DFT (r2SCAN) run on cotunnite tantalum oxynitride finished: net spin moment = 0.00 μB per atom
r2SCAN+rVV10 run on Cs2CuB2O5 (Cc) finished: ρ = 4.63 g cm⁻³, energy relative to competing phases = 99 meV atom⁻¹, atomization energy per atom = 5.29 eV/atom
hybrid DFT (HSE06) run on NeSrTa2O6 (P4/mmm) finished: E_f = -2.74 eV/atom
DFT (r2SCAN) run on CsAuHg intermetallic (P63/mmc) finished: net spin moment = 0.00 μB per atom
DFT (r2SCAN) run on cobalt aluminum vanadium oxide CoAlVO4 (Imma) finished: largest site-resolved magnetic moment = 2.42 μB, magnetization = 0.17 T
DFT (r2SCAN) run on TlBF4 (thallium tetrafluoroborate) (Pnma) finished: E_f = -2.83 eV/atom
DFT (r2SCAN) run on CsRaBiThO6 (F-43m) finished: cell volume per atom = 17.4 Å³/atom
PBE force theorem run on cobalt manganese fluoride CoMn2F6 (P-31m), transition: Curie finished: θCW (magnetic force theorem) = -343 K, force-theorem magnon bandwidth = 108 meV, force-theorem spin wave stiffness coefficient = 181 meV Å²
r2SCAN+rVV10 run on BeAs2 (C2/c) finished: ρ = 4.70 g cm⁻³, energy relative to competing phases = -143 meV atom⁻¹, atomization energy per atom = 3.57 eV/atom
DFT-PBE run on BaGeTeO6 (P312) finished: ρ = 5.27 g cm⁻³, energy relative to competing phases = -61 meV atom⁻¹, atomization energy per atom = 4.74 eV/atom
DFT (r2SCAN) run on SrOs2Ge2 (I4/mmm) finished: ρ = 10.67 g cm⁻³, energy relative to competing phases = 83 meV atom⁻¹, atomization energy per atom = 5.39 eV/atom, density of states at the Fermi level = 0.53 per eV per atom
r2SCAN+rVV10 run on BN (boron nitride) (P63/mmc) finished: cell volume per atom = 9.5 Å³/atom; vs expt.: volume = 9.04 Å³/atom (diffraction)
DFT-PBE run on samarium platinum germanide SmPtGe (Imm2) (remark: 4f moments left out) finished: net spin moment = 0.00 μB per atom
DFT (r2SCAN) run on InPS4 (I-4) finished: E_f = -0.49 eV/atom
RPBE run on lanthanum yttrium germanide LaYGe3 (C2221), compare: mixture finished: GGA-RPBE atomic volume = 25.18 Å³/atom, RPBE formation energy = -0.728 eV/atom
DFT (r2SCAN) run on PbFeO(BO3) (Pnma) finished: cell volume per atom = 13.2 Å³/atom; vs expt.: volume = 12.43 Å³/atom (diffraction)
DFT (r2SCAN) run on CaTa2O6 (calcium metatantalate) (Pnma) finished: E_f = -3.29 eV/atom
DFT-PBE run on LiH3F4 (R32) finished: net spin moment = 0.00 μB per atom
r2SCAN+rVV10 run on K2PtO3 (C2/m), no spin finished: theoretical minimum direct band gap = 1.39 eV
DFT (r2SCAN) run on NbPtIn (F-43m) finished: ρ = 11.02 g cm⁻³, energy relative to competing phases = 11 meV atom⁻¹, atomization energy per atom = 5.38 eV/atom
DFT (r2SCAN) run on YNi2Al5 intermetallic (Immm) finished: theoretical energy gap = 0.00 eV
DFT (r2SCAN) run on Mg(BF4)Br (C2/c) finished: theoretical energy gap = 5.60 eV
DFT-PBE run on CoAl(BO3)2 (R-3) finished: ρ = 4.16 g cm⁻³, energy relative to competing phases = 77 meV atom⁻¹, atomization energy per atom = 6.10 eV/atom
hybrid DFT (HSE06) run on potassium scandium sulfide KScS2 (P63/mmc) finished: theoretical energy gap = 2.82 eV